Relaxed structures from a DFT study of interstitial Si in GeSe2 (I-42d)

They can include metastable forms and reference structures, such as a clean host or a free molecule. Learned potentials proposed many of the starting structures, and made any amorphous part.

A periodic cell (Ge16Se32Si, charge -2), relaxed in r2SCAN+rVV10:
49
Lattice="-11.5864 0 0 0 -11.5864 0 -5.7932 -5.7932 9.6418" pbc="T T T"
Ge -11.475 -11.322 0.157
Ge -11.636 -6.091 0.167
Se -4.447 -10.151 1.012
Se -7.241 -1.387 1.006
Se -1.343 -1.443 1.014
Se -7.327 -7.307 1.125
Se -10.152 -4.457 1.11
Se -4.428 -4.322 1.172
Se -1.45 -7.411 1.449
Se -10.214 -10.046 1.611
Ge -11.577 -2.924 2.244
Ge -5.894 -8.779 2.329
Ge -5.832 -2.774 2.31
Ge -11.732 -8.75 3.133
Se -10.161 -12.969 3.375
Se -2.067 -10.322 3.415
Se -13.097 -4.289 3.421
Se -7.361 -4.243 3.413
Se -4.358 -12.944 3.493
Se -7.287 -10.195 3.596
Se -4.6 -7.316 3.638
Se -9.481 -6.873 4.281
Ge -2.844 -14.381 4.697
Ge -8.824 -2.821 4.67
Ge -3.183 -8.842 4.811
Ge -8.323 -8.741 5.18
Se -13.201 -7.322 5.815
Se -4.406 -4.289 5.756
Se -13.026 -12.901 5.937
Se -7.322 -13.13 5.996
Se -10.055 -10.228 6
Se -10.476 -3.914 5.976
Se -4.517 -10.159 6.282
Si -9.298 -5.814 6.346
Ge -6.943 -5.476 6.496
Se -6.861 -7.919 6.803
Ge -14.577 -5.757 7.017
Ge -14.571 -11.673 7.239
Ge -8.757 -11.732 7.292
Se -10.265 -7.09 8.051
Se -13.148 -15.847 8.172
Se -15.957 -13.192 8.441
Se -13.111 -10.202 8.41
Se -10.262 -13.115 8.484
Se -15.822 -7.032 8.533
Se -7.31 -10.444 8.646
Se -7.289 -15.906 8.657
Ge -11.678 -5.709 9.349
Ge -11.659 -11.594 9.64

A periodic cell (Ge16Se32Si, charge -4), relaxed in r2SCAN+rVV10:
49
Lattice="-11.5864 0 0 0 -11.5864 0 -5.7932 -5.7932 9.6418" pbc="T T T"
Ge -5.662 -5.773 0.033
Ge -0.374 -6.081 0.094
Se -4.245 -10.082 0.887
Si -10.783 -9.449 0.902
Se -10.374 -4.515 1.038
Se -7.164 -1.437 1.141
Se -1.556 -1.417 1.109
Se -7.103 -7.34 1.173
Se -4.202 -4.326 1.288
Se -2.048 -6.97 1.449
Se -8.921 -10.111 1.773
Ge -11.679 -2.911 2.257
Ge -5.715 -2.861 2.345
Ge -5.644 -8.89 2.42
Ge -12.087 -8.43 2.564
Se -10.145 -13.077 3.365
Se -7.263 -4.335 3.403
Se -4.363 -7.29 3.647
Se -13.047 -4.233 3.645
Se -4.364 -13.021 3.681
Se -13.294 -10.156 3.671
Se -6.47 -10.429 3.881
Se -10.728 -7.143 3.873
Ge -8.547 -8.675 4.14
Ge -8.739 -2.939 4.636
Ge -14.449 -14.372 4.924
Ge -3.019 -8.718 4.992
Se -10.028 -10.087 5.683
Se -10.185 -4.353 5.829
Se -7.319 -13.102 5.865
Se -7.206 -7.25 6.036
Se -13.128 -7.147 6.019
Se -4.372 -4.328 5.962
Se -13.137 -12.915 6.138
Se -4.267 -9.969 6.484
Ge -8.802 -11.559 6.959
Ge -8.717 -5.883 7.014
Ge -14.573 -5.768 7.26
Ge -14.508 -11.519 7.819
Se -12.95 -15.911 8.223
Se -7.488 -15.893 8.246
Se -7.183 -10.346 8.231
Se -10.236 -7.261 8.244
Se -10.117 -13.003 8.318
Se -12.633 -10.037 8.354
Se -16.036 -7.08 8.575
Se -16.459 -13.698 8.827
Ge -11.562 -5.779 9.508
Ge -6.003 -17.167 9.572

A periodic cell (Ge16Se32Si, charge -4, atomic moments summing to 1.3 μB), relaxed in r2SCAN+rVV10 with forces of up to 0.11 eV/Å left:
49
Lattice="-11.5864 0 0 0 -11.5864 0 -5.7932 -5.7932 9.6418" pbc="T T T"
Ge -5.671 -5.738 0.073
Si -10.762 -9.49 0.832
Se -4.264 -10.083 0.934
Se -10.283 -4.577 0.86
Se -1.562 -1.353 1.137
Se -7.11 -7.297 1.227
Se -7.161 -1.409 1.165
Se -4.197 -4.306 1.311
Se -1.928 -6.948 1.418
Se -8.899 -10.051 1.818
Ge -11.547 -2.85 2.241
Ge -5.645 -8.821 2.437
Ge -5.718 -2.842 2.373
Ge -12.039 -8.438 2.515
Se -7.306 -4.277 3.419
Se -10.154 -12.908 3.573
Se -4.283 -7.282 3.646
Se -13.049 -4.195 3.587
Se -4.38 -12.997 3.703
Se -13.226 -10.142 3.671
Se -10.592 -7.166 3.817
Se -6.531 -10.31 3.949
Ge -8.734 -8.843 4.234
Ge -8.762 -2.851 4.662
Ge -14.409 -14.374 4.891
Ge -14.586 -8.755 5.01
Se -10.143 -10.115 5.817
Se -7.369 -7.29 5.796
Se -10.206 -4.306 5.843
Se -7.316 -13.066 5.925
Se -4.335 -4.363 5.898
Se -13.114 -7.214 6.071
Se -13.144 -12.923 6.154
Se -4.273 -10.035 6.46
Ge -8.806 -11.577 7.044
Ge -8.782 -5.89 6.96
Ge -14.573 -5.779 7.234
Ge -14.545 -11.571 7.88
Se -7.45 -15.95 8.139
Se -12.989 -15.909 8.244
Se -10.249 -7.264 8.247
Se -7.211 -10.33 8.255
Se -10.13 -13.006 8.393
Se -12.675 -10.045 8.39
Se -16.05 -7.116 8.507
Se -16.489 -13.883 8.68
Ge -11.572 -5.768 9.515
Ge -6.017 -17.217 9.55
Ge -6.036 -11.91 9.632

A periodic cell (Ge16Se32Si, charge -3, atomic moments summing to 0.7 μB), relaxed in r2SCAN+rVV10:
49
Lattice="-11.5864 0 0 0 -11.5864 0 -5.7932 -5.7932 9.6418" pbc="T T T"
Ge -5.86 -5.775 0.032
Ge -11.411 -11.417 0.1
Ge -11.639 -6.084 0.215
Se -4.449 -10.132 0.989
Se -1.337 -1.491 0.99
Se -7.258 -1.367 0.991
Se -7.3 -7.271 1.183
Se -10.174 -4.465 1.186
Se -4.431 -4.305 1.212
Se -10.175 -10.092 1.522
Se -1.433 -7.423 1.488
Ge -5.854 -8.764 2.339
Ge -11.631 -2.94 2.305
Ge -5.844 -2.728 2.319
Ge -11.697 -8.848 3.135
Se -2.011 -10.446 3.27
Se -10.21 -12.954 3.406
Se -4.343 -12.876 3.411
Se -7.413 -4.203 3.387
Se -13.16 -4.259 3.519
Se -7.292 -10.161 3.591
Se -4.477 -7.39 3.649
Se -9.534 -6.862 4.286
Ge -8.841 -14.375 4.686
Ge -2.978 -14.346 4.773
Ge -3.052 -8.983 4.755
Ge -8.316 -8.706 5.183
Se -13 -7.653 5.746
Se -4.673 -4.149 5.78
Se -7.327 -13.113 6.015
Se -13.045 -12.883 5.959
Se -10.039 -10.199 6.023
Se -10.489 -3.875 6.017
Se -4.486 -10.222 6.214
Si -9.339 -5.794 6.337
Ge -6.984 -5.436 6.526
Se -6.778 -7.872 6.739
Ge -14.556 -5.738 6.799
Ge -14.562 -11.672 7.282
Ge -8.743 -11.703 7.314
Se -10.312 -7.049 8.039
Se -13.182 -15.791 8.198
Se -15.773 -7.045 8.439
Se -15.936 -13.179 8.515
Se -10.258 -13.083 8.502
Se -13.129 -10.183 8.47
Se -7.273 -10.421 8.647
Se -7.306 -15.97 8.711
Ge -11.738 -5.641 9.331

A periodic cell (Ge16Se32Si, charge +2), relaxed in HSE06:
49
Lattice="-11.5864 0 0 0 -11.5864 0 -5.7932 -5.7932 9.6418" pbc="T T T"
Ge -11.569 -5.69 0.087
Ge -5.809 -0.099 0.065
Si -2.899 -2.899 0.632
Se -7.434 -7.469 1.12
Se -7.307 -1.549 1.147
Se -4.417 -10.201 1.225
Se -9.947 -9.924 1.158
Se -1.383 -7.186 1.229
Se -10.078 -4.234 1.168
Se -4.668 -4.638 1.275
Se -1.137 -1.145 1.284
Ge -5.883 -8.745 2.391
Ge -11.497 -8.625 2.401
Ge -5.919 -2.936 2.447
Ge -11.467 -2.839 2.461
Se -4.327 -13.095 3.437
Se -12.986 -10.095 3.501
Se -4.387 -7.285 3.499
Se -13.034 -4.288 3.459
Se -7.259 -10.166 3.675
Se -10.104 -7.213 3.679
Se -7.25 -4.348 3.748
Se -10.085 -13.042 3.755
Ge -2.897 -8.691 4.683
Ge -2.891 -2.898 4.732
Ge -8.685 -8.692 4.839
Ge -8.678 -14.495 4.963
Se -4.35 -10.127 5.868
Se -13.042 -7.245 5.865
Se -13.098 -13.027 5.957
Se -10.199 -10.071 6.041
Se -4.284 -4.339 5.96
Se -7.3 -12.97 6.142
Se -7.181 -7.322 6.061
Se -10.056 -4.425 6.165
Ge -14.562 -11.569 7.104
Ge -14.414 -5.807 7.102
Ge -8.851 -11.556 7.256
Ge -8.511 -5.823 7.276
Se -12.886 -16.07 8.333
Se -16.084 -12.891 8.344
Se -13.091 -10.212 8.345
Se -15.869 -7.169 8.356
Se -7.178 -15.884 8.466
Se -10.165 -13.069 8.471
Se -7.373 -10.047 8.512
Se -10.02 -7.344 8.494
Ge -11.858 -11.803 9.538
Ge -17.102 -17.164 9.555

A periodic cell (Ge16Se32Si, charge +1, net moment 1 μB), relaxed in HSE06:
49
Lattice="-11.5864 0 0 0 -11.5864 0 -5.7932 -5.7932 9.6418" pbc="T T T"
Ge -11.588 -5.856 0.034
Ge -5.92 -5.788 0.043
Se -1.428 -1.381 0.985
Se -4.368 -10.225 1.13
Se -7.307 -7.339 1.157
Se -1.482 -7.295 1.162
Se -10.186 -4.366 1.22
Se -7.248 -1.503 1.207
Se -10.152 -10.115 1.319
Se -4.505 -4.412 1.352
Ge -5.806 -8.759 2.316
Ge -11.662 -2.839 2.267
Ge -11.655 -8.671 2.51
Ge -5.871 -2.914 2.534
Se -10.197 -12.963 3.42
Se -13.159 -4.251 3.41
Se -7.309 -10.15 3.502
Se -4.361 -7.328 3.491
Se -13.122 -10.202 3.577
Se -4.476 -13.033 3.708
Se -7.461 -4.355 3.828
Se -9.862 -7.051 4.252
Ge -2.986 -8.778 4.749
Ge -8.996 -14.381 4.838
Ge -2.894 -14.439 4.76
Ge -8.347 -8.727 5.058
Se -13.12 -7.326 5.928
Se -7.425 -13.095 6.035
Se -13.073 -13.012 5.992
Se -4.375 -10.209 6.003
Se -10.004 -10.103 6.042
Se -4.263 -4.338 5.98
Se -10.684 -3.867 6.15
Si -9.805 -5.91 6.263
Se -6.634 -7.744 6.416
Ge -7.463 -5.587 6.415
Ge -14.518 -11.609 7.222
Ge -14.453 -5.823 7.157
Ge -8.748 -11.62 7.323
Se -10.258 -7.158 8.121
Se -6.976 -15.843 8.275
Se -13.089 -15.979 8.447
Se -15.961 -13.045 8.409
Se -13.075 -10.158 8.397
Se -7.292 -10.229 8.533
Se -15.794 -7.214 8.492
Se -10.202 -12.997 8.557
Ge -17.252 -17.303 9.609
Ge -11.621 -5.842 9.575

A periodic cell (Ge16Se32Si), relaxed in HSE06 with forces of up to 0.11 eV/Å left:
49
Lattice="-11.5864 0 0 0 -11.5864 0 -5.7932 -5.7932 9.6418" pbc="T T T"
Ge -5.866 -5.816 0.017
Ge -11.618 -11.374 0.095
Ge -11.562 -5.9 0.065
Se -7.237 -1.396 1.05
Se -4.374 -10.169 1.084
Se -1.444 -1.422 1.067
Se -7.27 -7.296 1.21
Se -10.172 -4.352 1.165
Se -4.457 -4.337 1.211
Se -10.141 -10.06 1.435
Se -1.351 -7.206 1.456
Ge -5.82 -8.787 2.348
Ge -11.654 -2.876 2.292
Ge -5.881 -2.834 2.336
Ge -11.542 -8.631 2.706
Se -13.175 -4.279 3.431
Se -7.491 -4.239 3.389
Se -10.255 -12.953 3.451
Se -7.274 -10.225 3.512
Se -4.389 -7.34 3.536
Se -4.477 -13.003 3.594
Se -13.033 -10.117 3.756
Se -9.825 -7.196 4.174
Ge -8.899 -14.405 4.698
Ge -2.923 -14.403 4.706
Ge -3.023 -8.735 4.855
Ge -8.351 -8.869 5.117
Se -4.342 -4.3 5.902
Se -7.354 -13.189 6.005
Se -13.092 -12.995 5.964
Se -10.029 -10.283 6.046
Se -13.185 -7.281 6.042
Se -10.564 -3.944 5.985
Se -4.405 -10.216 6.065
Si -9.536 -5.918 6.259
Ge -7.109 -5.466 6.286
Se -6.801 -7.897 6.555
Ge -14.533 -11.641 7.236
Ge -14.532 -5.709 7.184
Ge -8.736 -11.781 7.309
Se -10.283 -7.129 8.064
Se -13.08 -15.847 8.35
Se -15.975 -13.105 8.413
Se -13.085 -10.203 8.418
Se -7.368 -15.959 8.546
Se -10.225 -13.117 8.547
Se -15.923 -7.022 8.543
Se -7.356 -10.37 8.601
Ge -11.615 -5.748 9.45

A periodic cell (Ge16Se32Si, charge -1, net moment 1 μB), relaxed in HSE06:
49
Lattice="-11.5864 0 0 0 -11.5864 0 -5.7932 -5.7932 9.6418" pbc="T T T"
Ge -11.408 -11.398 0.137
Ge -0.082 -6.016 0.116
Se -1.339 -1.441 0.987
Se -4.426 -10.16 1.069
Se -7.304 -7.322 1.135
Se -7.238 -1.394 1.05
Se -10.213 -4.464 1.188
Se -4.472 -4.358 1.213
Se -1.512 -7.407 1.272
Se -10.197 -10.078 1.577
Ge -5.853 -8.751 2.345
Ge -11.621 -2.905 2.275
Ge -5.866 -2.823 2.342
Ge -11.732 -8.681 2.939
Se -10.197 -12.971 3.398
Se -13.515 -10.316 3.426
Se -13.161 -4.277 3.422
Se -4.429 -12.981 3.541
Se -7.405 -4.26 3.476
Se -7.295 -10.13 3.587
Se -4.501 -7.321 3.61
Se -9.563 -6.898 4.345
Ge -8.858 -14.392 4.692
Ge -2.931 -2.828 4.686
Ge -3.105 -8.85 4.776
Ge -8.297 -8.704 5.193
Se -13.146 -7.359 5.823
Se -4.338 -4.373 5.832
Se -7.365 -13.128 6.007
Se -13.125 -13.013 5.971
Se -10.011 -10.167 6.001
Se -10.522 -3.873 5.998
Se -4.465 -10.168 6.198
Si -9.427 -5.797 6.344
Ge -7.078 -5.476 6.518
Se -6.739 -7.845 6.752
Ge -14.474 -5.813 7.047
Ge -14.582 -11.659 7.252
Ge -8.768 -11.704 7.281
Se -10.247 -7.079 8.078
Se -13.091 -15.893 8.226
Se -13.113 -10.199 8.395
Se -15.967 -13.135 8.462
Se -10.285 -13.073 8.455
Se -15.788 -7.088 8.5
Se -7.134 -15.881 8.6
Se -7.326 -10.369 8.572
Ge -11.645 -5.731 9.423
Ge -11.688 -11.597 9.637

A periodic cell (Ge16Se32Si, charge -2), relaxed in HSE06:
49
Lattice="-11.5864 0 0 0 -11.5864 0 -5.7932 -5.7932 9.6418" pbc="T T T"
Ge -0.302 -6.088 0.067
Ge -5.672 -5.707 0.051
Si -10.791 -9.484 0.846
Se -10.329 -4.505 0.957
Se -1.48 -1.426 1.029
Se -4.304 -10.08 1.071
Se -7.116 -7.252 1.198
Se -7.156 -1.403 1.216
Se -4.231 -4.32 1.334
Se -1.931 -6.914 1.523
Se -8.93 -10.024 1.912
Ge -11.649 -2.94 2.189
Ge -5.669 -8.69 2.449
Ge -5.717 -2.841 2.415
Ge -12.05 -8.443 2.538
Se -10.131 -13.128 3.316
Se -7.223 -4.337 3.483
Se -13.089 -4.198 3.561
Se -4.376 -12.961 3.693
Se -13.206 -10.115 3.695
Se -4.271 -7.214 3.668
Se -10.481 -7.246 3.805
Se -6.667 -10.095 4.038
Ge -8.859 -8.968 4.27
Ge -8.77 -2.965 4.627
Ge -14.392 -14.294 4.886
Ge -14.573 -8.702 4.993
Se -7.543 -7.404 5.709
Se -7.379 -13.083 5.832
Se -10.198 -10.259 5.783
Se -10.25 -4.308 5.869
Se -4.248 -4.291 5.928
Se -13.062 -12.887 6.126
Se -13.074 -7.209 6.061
Se -4.244 -10.048 6.375
Ge -8.837 -5.899 6.943
Ge -8.793 -11.641 7.058
Ge -14.494 -5.744 7.218
Ge -14.482 -11.563 7.764
Se -7.403 -16.002 8.075
Se -7.147 -10.384 8.199
Se -12.999 -15.892 8.343
Se -12.657 -10.029 8.347
Se -10.244 -7.223 8.316
Se -15.988 -7.114 8.419
Se -10.1 -13.009 8.455
Se -16.452 -13.727 8.799
Ge -5.939 -17.235 9.462
Ge -11.578 -17.332 9.587

A periodic cell (Ge16Se32Si, charge -3, net moment 1 μB), relaxed in HSE06:
49
Lattice="-11.5864 0 0 0 -11.5864 0 -5.7932 -5.7932 9.6418" pbc="T T T"
Ge -0.343 -6.086 0.063
Ge -5.674 -5.739 0.078
Si -10.789 -9.464 0.867
Se -4.262 -10.066 0.982
Se -10.351 -4.509 0.951
Se -1.498 -1.413 1.057
Se -7.111 -7.29 1.222
Se -7.151 -1.397 1.196
Se -4.224 -4.323 1.336
Se -1.973 -6.925 1.499
Se -8.915 -10.053 1.817
Ge -11.651 -2.935 2.189
Ge -5.655 -8.787 2.444
Ge -5.718 -2.841 2.395
Ge -12.053 -8.42 2.549
Se -10.127 -13.128 3.316
Se -7.227 -4.325 3.471
Se -13.072 -4.192 3.579
Se -4.378 -12.982 3.704
Se -13.225 -10.116 3.681
Se -4.288 -7.265 3.657
Se -10.588 -7.171 3.825
Se -6.558 -10.261 3.962
Ge -8.764 -8.873 4.23
Ge -8.765 -2.96 4.637
Ge -14.405 -14.314 4.902
Ge -14.579 -8.718 5.001
Se -10.169 -10.206 5.768
Se -7.427 -7.329 5.803
Se -7.38 -13.085 5.85
Se -10.232 -4.325 5.86
Se -4.283 -4.303 5.929
Se -13.075 -12.897 6.134
Se -13.087 -7.208 6.063
Se -4.243 -10.034 6.424
Ge -8.826 -11.611 7.028
Ge -8.796 -5.895 6.964
Ge -14.513 -5.75 7.218
Ge -14.481 -11.557 7.792
Se -7.457 -15.963 8.155
Se -7.169 -10.38 8.189
Se -12.967 -15.916 8.292
Se -10.248 -7.235 8.283
Se -10.102 -13.003 8.441
Se -12.653 -10.037 8.391
Se -16.019 -7.081 8.444
Se -16.49 -13.719 8.797
Ge -5.964 -17.198 9.498
Ge -11.554 -5.753 9.565

A periodic cell (Ge16Se32Si, charge -4), relaxed in HSE06:
49
Lattice="-11.5864 0 0 0 -11.5864 0 -5.7932 -5.7932 9.6418" pbc="T T T"
Ge -5.67 -5.79 0.034
Ge -0.386 -6.097 0.087
Se -4.242 -10.06 0.876
Si -10.795 -9.461 0.939
Se -10.398 -4.519 1
Se -7.145 -1.421 1.14
Se -1.523 -1.398 1.115
Se -7.097 -7.346 1.186
Se -4.225 -4.348 1.29
Se -2.037 -6.964 1.471
Se -8.915 -10.112 1.791
Ge -11.67 -2.923 2.236
Ge -5.721 -2.868 2.342
Ge -5.632 -8.878 2.412
Ge -12.098 -8.424 2.588
Se -10.123 -13.116 3.337
Se -7.247 -4.33 3.42
Se -4.344 -7.288 3.636
Se -13.053 -4.218 3.63
Se -4.382 -13.033 3.677
Se -13.303 -10.133 3.69
Se -6.457 -10.425 3.859
Se -10.733 -7.153 3.888
Ge -8.542 -8.665 4.123
Ge -8.74 -2.954 4.636
Ge -14.448 -14.367 4.912
Ge -3.033 -8.705 5.004
Se -10.02 -10.061 5.678
Se -7.348 -13.089 5.848
Se -10.171 -4.366 5.837
Se -7.219 -7.26 6.04
Se -13.138 -7.164 6.047
Se -4.346 -4.321 5.958
Se -13.153 -12.904 6.135
Se -4.283 -9.964 6.48
Ge -8.81 -11.547 6.948
Ge -8.709 -5.881 7.018
Ge -14.566 -5.756 7.258
Ge -14.534 -11.536 7.8
Se -7.158 -10.382 8.193
Se -10.249 -7.236 8.233
Se -12.97 -15.916 8.255
Se -7.482 -15.898 8.255
Se -10.082 -12.984 8.344
Se -12.649 -10.074 8.353
Se -16.034 -7.065 8.55
Se -16.468 -13.706 8.873
Ge -11.552 -5.763 9.515
Ge -5.99 -17.165 9.561

A periodic cell (Ge16Se32Si, net moment 2 μB), relaxed in HSE06:
49
Lattice="-11.5864 0 0 0 -11.5864 0 -5.7932 -5.7932 9.6418" pbc="T T T"
Ge -5.892 -5.799 0.018
Ge -11.48 -11.438 0.084
Ge -0.046 -5.942 0.061
Se -1.409 -1.422 1.018
Se -4.376 -10.163 1.096
Se -7.248 -1.388 1.095
Se -7.301 -7.305 1.177
Se -10.209 -4.433 1.202
Se -4.464 -4.349 1.228
Se -1.509 -7.342 1.252
Se -10.146 -10.087 1.46
Ge -5.827 -8.755 2.337
Ge -11.65 -2.885 2.279
Ge -5.873 -2.832 2.363
Ge -11.691 -8.682 2.653
Se -10.209 -12.97 3.405
Se -13.175 -4.281 3.418
Se -7.408 -4.261 3.531
Se -4.446 -13.006 3.595
Se -13.24 -10.221 3.615
Se -7.29 -10.146 3.553
Se -4.426 -7.32 3.562
Se -9.707 -7.013 4.305
Ge -8.883 -14.391 4.718
Ge -2.938 -2.853 4.714
Ge -3.056 -8.778 4.822
Ge -8.312 -8.743 5.158
Se -4.339 -4.361 5.895
Se -7.364 -13.128 6.007
Se -13.112 -13.039 5.98
Se -10.013 -10.154 6.041
Se -13.144 -7.33 5.954
Se -10.566 -3.886 6.01
Se -4.439 -10.215 6.092
Si -9.549 -5.859 6.31
Ge -7.204 -5.553 6.435
Se -6.698 -7.858 6.651
Ge -14.479 -5.766 7.13
Ge -14.556 -11.651 7.235
Ge -8.761 -11.71 7.286
Se -10.293 -7.118 8.082
Se -13.07 -15.877 8.32
Se -15.98 -13.11 8.429
Se -13.097 -10.196 8.391
Se -7.14 -15.894 8.485
Se -10.255 -13.067 8.501
Se -15.812 -7.096 8.53
Se -7.344 -10.332 8.564
Ge -11.624 -5.746 9.479

A periodic cell (Ge16Se32Si), relaxed in HSE06:
49
Lattice="-11.5864 0 0 0 -11.5864 0 -5.7932 -5.7932 9.6418" pbc="T T T"
Ge -5.892 -5.796 0.014
Ge -11.48 -11.442 0.095
Ge -0.035 -5.923 0.055
Se -1.391 -1.448 1.016
Se -4.385 -10.16 1.1
Se -7.237 -1.399 1.084
Se -7.293 -7.3 1.182
Se -10.199 -4.431 1.212
Se -4.466 -4.351 1.229
Se -1.482 -7.283 1.273
Se -10.142 -10.083 1.452
Ge -5.825 -8.748 2.348
Ge -11.648 -2.901 2.299
Ge -5.881 -2.849 2.367
Ge -11.648 -8.644 2.663
Se -10.237 -12.96 3.426
Se -13.18 -4.291 3.438
Se -7.285 -10.15 3.55
Se -7.466 -4.262 3.474
Se -4.472 -13.018 3.61
Se -13.216 -10.195 3.583
Se -4.415 -7.314 3.559
Se -9.776 -7.062 4.302
Ge -8.893 -14.386 4.711
Ge -2.942 -2.85 4.72
Ge -3.043 -8.78 4.807
Ge -8.322 -8.759 5.153
Se -13.146 -7.323 5.944
Se -4.34 -4.356 5.923
Se -7.359 -13.148 6.006
Se -13.114 -13.033 5.98
Se -10.006 -10.19 6.038
Se -10.562 -3.887 6.016
Se -4.421 -10.214 6.082
Si -9.562 -5.868 6.281
Ge -7.175 -5.498 6.408
Se -6.714 -7.843 6.62
Ge -14.482 -5.78 7.139
Ge -14.548 -11.645 7.238
Ge -8.755 -11.731 7.29
Se -10.243 -7.095 8.097
Se -13.08 -15.887 8.331
Se -15.978 -13.1 8.426
Se -13.103 -10.188 8.404
Se -7.167 -15.923 8.521
Se -10.258 -13.074 8.506
Se -7.344 -10.325 8.549
Se -15.824 -7.112 8.527
Ge -11.617 -5.747 9.478

A periodic cell (Ge16Se32Si, charge -4), relaxed in HSE06 with forces of up to 0.16 eV/Å left:
49
Lattice="-11.5864 0 0 0 -11.5864 0 -5.7932 -5.7932 9.6418" pbc="T T T"
Ge -0.237 -6.137 0.044
Ge -5.694 -5.736 0.053
Si -10.797 -9.471 0.849
Se -10.117 -4.729 0.75
Se -4.275 -10.065 0.959
Se -7.108 -7.282 1.226
Se -7.153 -1.393 1.178
Se -1.554 -1.27 1.179
Se -4.247 -4.319 1.307
Se -1.918 -6.907 1.473
Se -8.927 -10.029 1.833
Ge -11.537 -2.92 2.121
Ge -5.654 -8.788 2.431
Ge -5.727 -2.838 2.383
Ge -12.054 -8.426 2.55
Se -7.272 -4.285 3.445
Se -10.155 -13.017 3.513
Se -13.077 -4.185 3.548
Se -4.276 -7.274 3.64
Se -4.386 -13.016 3.71
Se -13.227 -10.11 3.701
Se -10.608 -7.188 3.855
Se -6.533 -10.26 3.952
Ge -8.748 -8.862 4.226
Ge -8.754 -2.88 4.655
Ge -14.379 -14.365 4.866
Ge -14.596 -8.727 5.018
Se -10.119 -10.159 5.825
Se -7.414 -7.312 5.808
Se -10.196 -4.319 5.836
Se -7.346 -13.083 5.93
Se -4.314 -4.301 5.937
Se -13.107 -12.871 6.065
Se -13.139 -7.192 6.087
Se -4.264 -10.018 6.45
Ge -8.798 -5.893 6.967
Ge -8.796 -11.593 7.066
Ge -14.575 -5.749 7.239
Ge -14.533 -11.617 7.803
Se -7.453 -15.955 8.122
Se -7.132 -10.402 8.244
Se -12.987 -15.927 8.276
Se -10.258 -7.244 8.269
Se -10.119 -13 8.427
Se -12.709 -10.063 8.384
Se -16.052 -7.073 8.513
Se -16.564 -13.834 8.698
Ge -6.033 -17.195 9.546
Ge -11.559 -5.756 9.542

A periodic cell (Ge16Se32Si, charge +4), relaxed in DD-RSH-CAM:
49
Lattice="-11.5864 0 0 0 -11.5864 0 -5.7932 -5.7932 9.6418" pbc="T T T"
Ge -5.819 -11.577 0.125
Ge -11.54 -5.798 0.137
Se -4.316 -10.156 1.208
Se -1.469 -7.213 1.212
Se -7.133 -7.114 1.249
Se -10.159 -4.254 1.205
Se -7.196 -1.537 1.193
Se -10.256 -10.273 1.274
Se -4.258 -4.301 1.288
Se -1.528 -1.515 1.295
Ge -11.621 -8.683 2.411
Ge -5.763 -8.688 2.397
Ge -11.61 -3.056 2.59
Ge -5.752 -2.746 2.578
Se -7.258 -10.139 3.5
Se -10.128 -7.233 3.516
Se -10.204 -13.075 3.642
Se -13.035 -10.112 3.622
Se -4.337 -7.26 3.603
Se -7.164 -4.298 3.639
Se -4.255 -12.971 3.723
Se -13.106 -4.42 3.737
Ge -8.685 -8.684 4.676
Ge -2.911 -8.693 4.819
Ge -8.682 -2.891 4.813
Ge -14.476 -14.484 4.948
Se -10.193 -10.054 5.905
Se -7.175 -7.322 5.907
Se -7.285 -12.967 6.004
Se -4.333 -10.155 6.017
Se -13.08 -7.263 6.043
Se -10.085 -4.412 5.986
Se -13.033 -13.044 6.12
Se -4.342 -4.328 6.123
Ge -8.839 -11.551 7.061
Ge -8.534 -5.823 7.054
Ge -14.483 -11.558 7.234
Ge -14.492 -5.82 7.245
Se -7.285 -10.053 8.349
Se -10.082 -7.327 8.344
Se -12.899 -16.031 8.365
Se -7.332 -15.957 8.436
Se -10.041 -13.003 8.441
Se -16.05 -12.939 8.382
Se -13.013 -10.103 8.415
Se -15.952 -7.263 8.443
Ge -11.593 -11.614 9.491
Ge -5.798 -5.758 9.509
Si -8.687 -8.697 9.639

A periodic cell (Ge16Se32Si, charge +3, net moment 1 μB), relaxed in DD-RSH-CAM:
49
Lattice="-11.5864 0 0 0 -11.5864 0 -5.7932 -5.7932 9.6418" pbc="T T T"
Ge -11.572 -5.719 0.113
Ge -5.799 -0.071 0.1
Si -2.891 -2.902 0.257
Se -4.351 -10.201 1.219
Se -10.082 -10.042 1.19
Se -7.303 -7.345 1.178
Se -1.435 -7.177 1.229
Se -10.13 -4.226 1.185
Se -7.238 -1.561 1.179
Se -4.47 -4.478 1.27
Se -1.324 -1.316 1.278
Ge -5.823 -8.748 2.393
Ge -11.555 -8.632 2.404
Ge -11.557 -2.934 2.526
Ge -5.813 -2.853 2.522
Se -13.002 -10.098 3.542
Se -4.369 -7.281 3.528
Se -4.284 -13.03 3.588
Se -7.256 -10.17 3.612
Se -10.115 -7.209 3.612
Se -13.083 -4.345 3.597
Se -10.145 -13.047 3.691
Se -7.208 -4.326 3.695
Ge -2.901 -8.691 4.731
Ge -8.687 -8.69 4.755
Ge -14.477 -14.479 4.854
Ge -8.688 -14.487 4.88
Se -4.336 -10.138 5.922
Se -13.054 -7.254 5.93
Se -10.209 -10.056 5.969
Se -7.163 -7.336 5.979
Se -13.072 -13.031 6.062
Se -7.313 -12.967 6.078
Se -10.062 -4.436 6.068
Se -4.297 -4.335 6.069
Ge -8.879 -11.562 7.155
Ge -14.53 -11.549 7.178
Ge -14.436 -5.828 7.181
Ge -8.495 -5.825 7.155
Se -12.852 -16.072 8.338
Se -16.104 -12.891 8.35
Se -13.073 -10.158 8.415
Se -7.352 -10.038 8.419
Se -10.03 -7.35 8.417
Se -15.891 -7.209 8.429
Se -7.249 -15.919 8.455
Se -10.125 -13.038 8.47
Ge -11.744 -11.713 9.55
Ge -17.233 -17.244 9.556
